DFT results

CaGeO<sub>3</sub> (R-3) by r²SCAN => magnetic moment 0.00 μB per atom
GeInTe<sub>3</sub> (R-3) by r²SCAN => magnetic moment 0.00 μB per atom
Mo<sub>7</sub>W<sub>5</sub> (P2/m) by r²SCAN => magnetic moment 0.00 μB per atom
O<sub>5</sub>Y<sub>2</sub>Zr (C2/c) by r2SCAN+rVV10 => magnetic moment 0.00 μB per atom
TaPt2 (Immm) by r²SCAN => magnetic moment 0.00 μB per atom
TiW<sub>4</sub> (C2/m) by r²SCAN (remark: the magnetic order is undecided) => magnetic moment 0.00 μB per atom
CoOs<sub>3</sub>Tb<sub>2</sub> (R-3m) by r²SCAN (remark: 4f moments left out) => magnetic moment 0.19 μB per atom
MgN<sub>2</sub>Ti (R-3m) by HSEsol => magnetic moment 0.00 μB per atom
AgS<sub>2</sub>Yb (I4<sub>1</sub>/amd) by r²SCAN (remark: the magnetic order is undecided) => magnetic moment 0.17 μB per atom
Be<sub>2</sub>Ir<sub>3</sub>Pr (P6/mmm) by r²SCAN (remark: 4f moments left out) => magnetic moment 0.00 μB per atom
Cu<sub>5</sub>La<sub>5</sub>Ni<sub>2</sub> (C2/m) by r²SCAN => magnetic moment 0.00 μB per atom
half-Heusler LiMgSb by r²SCAN => magnetic moment 0.00 μB per atom
Na4CoO3 (Cc) by r2SCAN+U => magnetic moment 0.00 μB per atom
Ba4InTaO8 (Cmmm) by HSE06 => magnetic moment 0.00 μB per atom
CdSiAsP (I212121) by r2SCAN+rVV10 => magnetic moment 0.00 μB per atom
InO<sub>3</sub>Ta (C2/m) by r2SCAN+rVV10 => magnetic moment 0.00 μB per atom
ecandrewsite (O<sub>3</sub>TiZn) by r²SCAN => magnetic moment 0.00 μB per atom
CoRu3 (P63/mmc) by revTPSS => magnetic moment 0.00 μB per atom
Cu2MoO4 (I41/amd) by r2SCAN+U => magnetic moment 0.00 μB per atom
K<sub>2</sub>O<sub>9</sub>Ti<sub>4</sub> (C2/m) by HSE06 => magnetic moment 0.00 μB per atom
Ag<sub>3</sub>Cd<sub>2</sub> (C2/m) by r²SCAN => magnetic moment 0.00 μB per atom
M'-GdO<sub>4</sub>Ta by HSE06 (remark: the magnetic order is undecided) => magnetic moment 0.00 μB per atom; vs measured: GdO4Ta (C2/c): saturation moment per atom 1.147 μB (powder, saturating magnetisation at 2 K and 9 T)
BaCaMgP2 (Cmc21) by r2SCAN+rVV10 => magnetic moment 0.00 μB per atom
Pt<sub>12</sub>Si<sub>5</sub> (I4/m) by r²SCAN => magnetic moment 0.00 μB per atom
Cd<sub>2</sub>Se<sub>3</sub>Zn (Imm2) by HSE06 => magnetic moment 0.00 μB per atom
BeNi<sub>6</sub>Si (P4/mmm) by r²SCAN => magnetic moment 0.24 μB per atom
CHf<sub>2</sub>S MAX phase by r²SCAN => magnetic moment 0.00 μB per atom
Te<sub>3</sub>Y<sub>2</sub> (Fddd) by r2SCAN+rVV10 => magnetic moment 0.00 μB per atom
AgGaHg<sub>2</sub>S<sub>4</sub> (Pmn2<sub>1</sub>) by r2SCAN+rVV10 => magnetic moment 0.00 μB per atom
BaO<sub>4</sub>Te (Pbcn) by r²SCAN => magnetic moment 0.00 μB per atom
Ba<sub>3</sub>Ga<sub>4</sub>Zn<sub>2</sub> (P-6m2) by r2SCAN+rVV10 => magnetic moment 0.02 μB per atom
NdMg4Ga2 (P42/mnm) by r²SCAN (remark: 4f moments left out) => magnetic moment 0.00 μB per atom